Formula, Space group, Case, expt., Method, Remark, Result
Ag3Cu(110) surface, No. 123, 8.0 Å slab, -, HSE06, doubtful: it includes the strain energy of another functional's geometry, surface energy 0.93 J/m2
MgTi2C, No. 166, "substitutional Si impurity at the C site, substituted fraction x = 1/7", -, BLYP, -, density of states within about 0.4 eV of the Fermi level 0.667 states/eV per atom
Mn2Sn3O8, C2/m, "P substituting for O (next to 3 Sn), 1 in 16", -, r2SCAN+rVV10, doubtful: it includes the strain energy of another functional's geometry, substitution energy 4.62 eV
Al3BP2As2, Pmm2, "S substituting for P (next to 4 Al), 1 in 18", -, HSE06, -, calculated widest gap near the Fermi level 1.349 eV; calculated gap between filled and empty levels 0.000 eV
Ir2CoZn(11-20) surface, No. 160, 5.4 Å slab, -, PBEsol+DMFT, -, calculated band gap 0.00 eV
Ba2LaRuO6, No. 2, -, -, HISS, not the ground state, calculated widest gap near the Fermi level 3.192 eV; calculated gap between filled and empty levels 3.192 eV
CoN2O2I, No. 62, "neutral vacancy on the N sublattice (site 1 of 2), supercell of 48 atoms", -, r2SCAN+D3(BJ), -, net spin moment of the cell 3 μB; largest spin moment on one atom 1.992 μB
Sr2Pt3AgSb4, C222, "K substituting for Sr, 1 in 6", -, OFR2, -, density of states within about 0.4 eV of the Fermi level 0.407 states/eV per atom
Pd2AuGa2, P4/mbm, -, -, mTASK, -, density of states within about 0.2 eV of the Fermi level 0.254 states/eV per atom
LiNbCoAl, No. 216, -, -, PBEsol, -, calculated widest gap near the Fermi level 0.480 eV; calculated gap between filled and empty levels 0.480 eV
Mn4CrO8, C2/m, "Co substituting for Mn (site 2 of 3), 1 in 8", -, HSE06, not the ground state, density of states within about 0.4 eV of the Fermi level 0.001 states/eV per atom; net spin moment of the cell 34 μB; largest spin moment on one atom 4.336 μB
distrontium stannate, No. 138, "substitutional Pd impurity at the Sn site, substituted fraction x = 1/4", "undoped Sr2SnO4 (Cmce): optical gap = 4.6 eV (roughly, at an unstated temperature, by optical absorption)", r2SCAN, -, calculated widest gap near the Fermi level 1.373 eV; calculated gap between filled and empty levels 1.373 eV
HfZr7N8O4, No. 44, -, -, r2SCAN, -, volume 17.7 Å³/atom
Zr2Ti2N3(001) surface, No. 12, 10.2 Å slab, -, PBEsol, -, density of states within about 0.2 eV of the Fermi level 0.692 states/eV per atom
zirconium pyrovanadate, No. 205, -, "a = 8.752 Å (cubic, ceramic, 298 K, X-ray diffraction)", HSE06, -, lattice constant a 8.888 Å
UIrSi3(100) surface, No. 107, 4.1 Å slab, -, r2SCAN, doubtful, surface energy 1.47 J/m2
MnNi5(10-10) surface, No. 189, 14.8 Å slab, -, HSE06, -, density of states within about 0.2 eV of the Fermi level 0.246 states/eV per atom; spin polarisation near the Fermi level -9.84 %; largest spin moment on one atom 3.983 μB
lead metastannate(11-20) surface, No. 167, 11.6 Å slab, -, r2SCAN, -, surface energy 1.23 J/m2
Y4NbN5(100) surface, No. 79, 11.2 Å slab, -, r2SCAN+SOC, -, work function 2.06 eV
Sr2Bi2O2Te3, C2/m, "neutral O vacancy, 27-atom cell, from the pure elements", -, HSE06, doubtful: it includes the strain energy of another functional's geometry, formation energy 3.45 eV
CaRuRhC2, I-4m2, -, -, PET-OMAD-S (machine-learned potential), -, elastic constant C44 20.80 GPa; Poisson's ratio (Hill average) 0.300
Pt8AgPd3Ge4, No. 8, -, -, PET-OMAD-S (machine-learned potential), -, shear modulus (Hill average) 45.61 GPa; Young's modulus (Hill average) 126.4 GPa; highest zone-centre vibration of the computed cell 237.6 cm⁻¹; energy of mixing from Pt2PdGe and Pt2AgGe in the C2/m structure -0.238 meV/atom; Poisson's ratio (Hill average) 0.385; longitudinal speed of sound in a polycrystal 3.945 km/s
MoNiP, No. 62, "substitutional vanadium impurity at the Mo site, substituted fraction x = 1/8", -, r2SCAN, doubtful: it includes the strain energy of another functional's geometry, substitution energy -0.87 eV
MoRuIr6Co4, No. 2, -, -, r2SCAN, doubtful, volume 13.3 Å³/atom
YAu2In(11-20) surface, No. 194, 9.4 Å slab, -, PBEsol, -, density of states within about 0.2 eV of the Fermi level 0.651 states/eV per atom
Rb9BaCu2Sb4, No. 8, near configuration, -, r2SCAN, doubtful: it includes the strain energy of another functional's geometry, interaction energy of the pair (negative for attraction) -0.522 eV
L10 CoPt, -, -, "ordered moment = 1.7 μB (for Co, on a powder)", HSE06, -, density of states within about 0.4 eV of the Fermi level 0.368 states/eV per atom; spin polarisation near the Fermi level -39.06 %; largest spin moment on one atom 2.454 μB
Nb3WMo2(001) surface, No. 74, 13.6 Å slab, -, r2SCAN, -, mean distance to the nearest neighbour 2.744 Å; distance between the film's outermost nuclei 11.28 Å; shortest distance between two atoms 2.721 Å
BaIrPtS4O2, No. 5, -, -, optB86b-vdW, -, density of states within about 0.4 eV of the Fermi level 0.686 states/eV per atom
Ag2HgGeS3Se, No. 8, -, -, PET-OMat-S (machine-learned potential), -, shear modulus (Hill average) 16.00 GPa; Young's modulus (Hill average) 43.30 GPa; Poisson's ratio (Hill average) 0.353; longitudinal speed of sound in a polycrystal 3.551 km/s; transverse speed of sound in a polycrystal 1.692 km/s; elastic Debye temperature 194.6 K
CoGeO3, C2/c, "(001) surface, 9.9 Å film", -, GAM, -, ionization potential 5.30 eV
Fe3Ga, No. 63, -, Fe3Ga (Fm-3m): ordered moment = 1.7 μB (for Fe), PBEsol, -, density of states within about 0.4 eV of the Fermi level 0.832 states/eV per atom; spin polarisation near the Fermi level -4.27 %; largest spin moment on one atom 2.152 μB